monoclinic nickel tungsten oxide (NiWO4) (P2/c), -0.75% (010) biaxial strain
functional: PBEsol
remark: not the ground state
largest spin moment on one atom: 1.523 μB
energy relative to the unstrained cell: 1.060 meV/atom
mean in-plane stress, positive in tension: -2.174 GPa
expt.: NiWO4 (P2/c): ordered moment 2.25 μB (for Ni, by neutron diffraction, on a single crystal)

antiperovskite Ca3SnO (Pm-3m), +2.25% (110) biaxial strain
functional: HSE06
lowest optical phonon at the zone centre (negative if imaginary): 98.22 cm⁻¹

monoclinic SrMg2Zn2 intermetallic (C2/m)
functional: r2SCAN
density of states within about 0.2 eV of the Fermi level: 0.605 states/eV per atom
Drude plasma energy (mean over directions): 5.218 eV
resistivity times mean free path, ρλ (mean over directions): 13.09 10⁻¹⁶ Ω m²

tetragonal Al2CS (P-4m2)
functional: PBEsol
hole mass (harmonic mean over directions): 0.453 m_e
shear modulus (Hill average): 66.45 GPa
Young's modulus (Hill average): 167.8 GPa
elastic constant C11: 245.7 GPa
elastic constant C12: 26.11 GPa

cubic CrIn4 intermetallic (Im-3m)
functional: GAM
density of states within about 0.2 eV of the Fermi level: 0.137 states/eV per atom

cubic cesium sodium zinc fluoride (Cs2NaZnF6) (Fm-3m), at p = 4 GPa
functional: optPBE-vdW
remark: doubtful: the average over energy may be far from the value at the Fermi level itself, and can even change the other way
density of states within about 0.2 eV of the Fermi level: 1.189 states/eV per atom

Al4GaP3Se3 (Pmm2)
functional: r²SCAN+D3(BJ)-ATM
remark: without LO-TO splitting
highest zone-center phonon: 464 cm-1

tetragonal barium gold silicide (BaAu3Si) (I4mm)
functional: PBEsol
volume: 21.8 Å³/atom

W2SiGe (Pmmm), on the lattice of Ti2SiGe
functional: PBEsol
calculated band gap: 0.00 eV

tetragonal PdNiIn intermetallic (P4/nmm)
functional: SevenNet-l3i5 (machine-learned potential)
lowest optical phonon at the zone centre (negative if imaginary): 45.49 cm⁻¹

tetragonal LaHg3Al intermetallic (I4mm)
functional: HSEsol
volume: 23.4 Å³/atom

rhombohedral Ag8SF6 (R-3), +1.5% (10-10) biaxial strain
functional: r2SCAN
lowest optical phonon at the zone centre (negative if imaginary): 26.45 cm⁻¹

Y4CS3 (I4/mmm)
functional: PBEsol
remark: without LO-TO splitting
highest zone-center phonon: 449 cm-1

tetragonal NbNi6Sn intermetallic (P4/mmm)
functional: LDA
density of states within about 0.2 eV of the Fermi level: 0.613 states/eV per atom

InAl2GaPSb3 (Cm)
functional: r2SCAN
electron effective mass: 0.16 m_e

tetragonal ordered NaBeAs0.25P0.75 (I4mm), at p = 6 GPa
functional: r2SCAN
static dielectric constant: 10.7

orthorhombic zinc titanium oxide (ZnTiO3) (Cmc21)
functional: SCAN+rVV10
remark: doubtful: it includes the strain energy of another functional's geometry
formation energy: -2.70 eV/atom
expt.: ZnTiO3 (R-3): formation enthalpy -309.1 kcal/mol (298 K)

Sn3S3Se2Te (P3m1)
functional: vdW-DF3-opt2
volume: 25.3 Å³/atom

tetragonal barium iron rhodium phosphide (BaFeRhP2) (I-4m2)
functional: HSE06
calculated band gap: 0.00 eV

cubic HfNiCuIn intermetallic (F-43m), -3% biaxial (001) strain at constant perpendicular cell length
functional: HSE06
lowest optical phonon at the zone centre (negative if imaginary): 151.4 cm⁻¹

tetragonal ordered Sc0.2Ga0.8N (I4/m)
functional: PBEsol
static dielectric constant: 251.3

Zr2CuSb3 (P-4m2)
functional: SCAN
formation energy: -0.53 eV/atom

rhombohedral cobalt platinum nickel silicide (CoPt2NiSi2) (R3m)
functional: WC
calculated band gap: 0.00 eV

KNa2Sc3Se6 (Cm)
functional: r²SCAN+D3(BJ)
hole mass (harmonic mean over directions): 0.448 m_e

orthorhombic Hf2ZrCo3Ni3Ga3 (Imm2)
functional: HSE06
magnetic moment: 0.50 μB/atom

shcherbinaite (V2O5), [010], [100] shear strain component = +0.75%
functional: r²SCAN+D3(BJ)-ATM
energy relative to the unstrained cell: 0.101 meV/atom
shear stress: 0.344 GPa

stannite Cu2ZnGeS4 (I-42m), +2.4% uniaxial strain along [001]
functional: r2SCAN
remark: without LO-TO splitting
highest zone-center phonon: 371 cm-1

tetragonal zirconium scandium antimonide (ZrSc7Sb4) (I-42m)
functional: PBEsol
density of states within about 0.4 eV of the Fermi level: 0.849 states/eV per atom

orthorhombic MgSn2Bi2 intermetallic (Cmc21)
functional: MACE-MPA-0 (machine-learned potential)
lowest optical phonon at the zone centre (negative if imaginary): 16.21 cm⁻¹

tetragonal RhSn2 intermetallic (I4/mcm)
functional: optB88-vdW
remark: doubtful: it includes the strain energy of another functional's geometry
formation energy: -0.34 eV/atom

wurtzite BeS, at p = 8 GPa
functional: r2SCAN
change in volume: -6.985 %

Cs3ClBr2 (P-3m1)
functional: MS2
remark: doubtful: it includes the strain energy of another functional's geometry
formation energy: -2.02 eV/atom